Simulation summary

In the lab, NiTiO3 (R-3) at ambient pressure shows a volume of 10.08 Å³/atom (diffraction). We ran rigid-ion Morse (force field) on ilmenite NiTiO3 in R-3 (at 12 GPa) and found that its average volume per atom is 9.8 Å³/atom. When Ga2NSb in No. 156 (+1.5% [1-100]/[0001] shear strain) is calculated with DFT-LDA, the σ_shear is 0.278 GPa. When CrRh5 in No. 123 (uniaxially strained by -1.2% along [100]) is calculated with r2SCAN meta-GGA, the DOS within ~0.2 eV of EF is 1.081 states/eV per atom, the E(ε) − E(0) is 2.832 meV per atom and the uniaxial stress (tension positive) is -5.625 GPa. When Ni2Fe2Co3 in No. 160 is calculated with r2SCAN meta-GGA, the net spin moment is 1.76 μ_B/atom. We ran MACE-MPA-0 (machine-learned potential) on Ta2Ag in No. 69 and found that its lowest optical-branch frequency at the BZ center (negative for an imaginary mode) is 61.90 cm-1. When Cs4NaLiB2P4 in No. 8 is calculated with SevenNet-l3i5 (machine-learned potential), the lowest optical-branch frequency at the BZ center (negative for an imaginary mode) is 26.19 cm-1. We ran PET-MAD-S 1.6 (machine-learned potential) on LuCuCdAs2 in P3m1 and found that its average volume per atom is 21.5 Å³/atom. When Ca3Ag4In2 in No. 12 (uniaxially strained by -2.4% along [100]) is calculated with r2SCAN meta-GGA, the maximum distance from Ca to its first-shell neighbors is 3.754 Å and the mean transverse strain ε_trans is 0.811 %. When MnPt7 in No. 139 (uniaxially strained by +1.5% along [110]) is calculated with r2SCAN meta-GGA, the DOS within ~0.2 eV of EF is 0.980 states/eV per atom, the spin polarization P close to the Fermi level is 15.62 %, the maximum spin magnetic moment on a single atom is 4.073 Bohr magnetons, the E(ε) − E(0) is 2.293 meV per atom and the uniaxial stress (tension positive) is 3.212 GPa. When Sc3SnP2 in No. 194 is calculated with r2SCAN+D3(BJ), the formation energy from the elements is -1.42 eV/atom. When MgGeO3 in P4mm is calculated with r2SCAN+D3(BJ) (remark: doubtful), the direction-averaged hole mass mh (harmonic mean) is 1.148 mₑ. We ran HSE06+D3(BJ) on C23H11F5Se2S2 in No. 2 and found that its calculated minimum direct band gap is 2.333 eV, its polycrystalline shear modulus in the Voigt-Reuss-Hill approximation is 3.80 GPa, its E_Hill is 10.03 GPa and its Poisson's ratio from the Hill-averaged bulk and shear moduli is 0.320. When FrK2AgAu2Bi2 in No. 12 is calculated with r2SCAN meta-GGA, the optical absorption threshold at 10 per micron is 1.626 eV, the reflectance at 589 nm is 41.89 %, the refractive index at 589 nm is 3.976, the extinction coefficient κ (λ = 589 nm) is 1.615, the refractive index at 193 nm is 1.193 and the extinction coefficient κ (λ = 193 nm) is 1.323. When Sc2Ge2O7 in No. 12 (9 GPa) is calculated with DFT (PBEsol), the bulk modulus B0 is 164 GPa. We ran HSE06+D3(BJ) on P in No. 139 (remark: doubtful) and found that its mean magnitude of the group velocity on the Fermi surface is 14.91 10⁵ m/s. We ran HSE06+D3(BJ) on C8H6S2 in P21/c and found that its calculated energy band gap is 3.44 eV. We ran CHGNet 0.3.0 (machine-learned potential) on Sb2AsTe in No. 12 (+4.5% [010]/[100] shear strain) (remark: doubtful) and found that its E(ε) − E(0) is -15.26 meV per atom and its σ_shear is -0.052 GPa. We ran r2SCAN meta-GGA on CaTiAs2O8 in C2/m and found that its calculated energy band gap is 2.48 eV. In experiments on unstrained CdS (wurtzite, P63mc), the hole mass is 0.8 m_e. We ran PBEsol+D3(BJ) on wurtzite CdS in P63mc (+1% uniaxial strain along [1-100]) and found that its direction-averaged hole mass mh (harmonic mean) is 0.302 mₑ. When Ga3Al5PAs7 in R3m is calculated with MACE-MPA-0 (machine-learned potential), the polycrystalline shear modulus in the Voigt-Reuss-Hill approximation is 36.23 GPa, the E_Hill is 94.33 GPa, the elastic modulus C11 is 137.4 GPa, the elastic modulus C12 is 56.08 GPa, the elastic modulus C13 is 45.95 GPa and the elastic modulus C33 is 143.0 GPa. We ran DFT (PBEsol) on BaCdBiCl in P4/nmm and found that its elastic modulus C33 is 37.30 GPa, its elastic modulus C44 is 9.16 GPa, its Poisson's ratio from the Hill-averaged bulk and shear moduli is 0.325, its speed of sound (longitudinal, polycrystalline) is 2.700 km s⁻¹, its shear sound speed (polycrystalline) is 1.376 km s⁻¹ and its Debye temperature derived from elastic moduli is 147.9 K. When C15Bi2O15W3 in No. 2 (1.5 GPa) is calculated with r2SCAN+rVV10 (remark: without LO-TO splitting), the highest Γ-point phonon frequency is 2134 cm-1. We ran r2SCAN meta-GGA on Hg2Cd3Se4Te in No. 44 (-2% isotropic strain within the (100) plane) and found that its average volume per atom is 29.8 Å³/atom. We ran DFT (PBEsol) on CoPtNi3Al3 in No. 38 and found that its DOS within ~0.2 eV of EF is 0.634 states/eV per atom.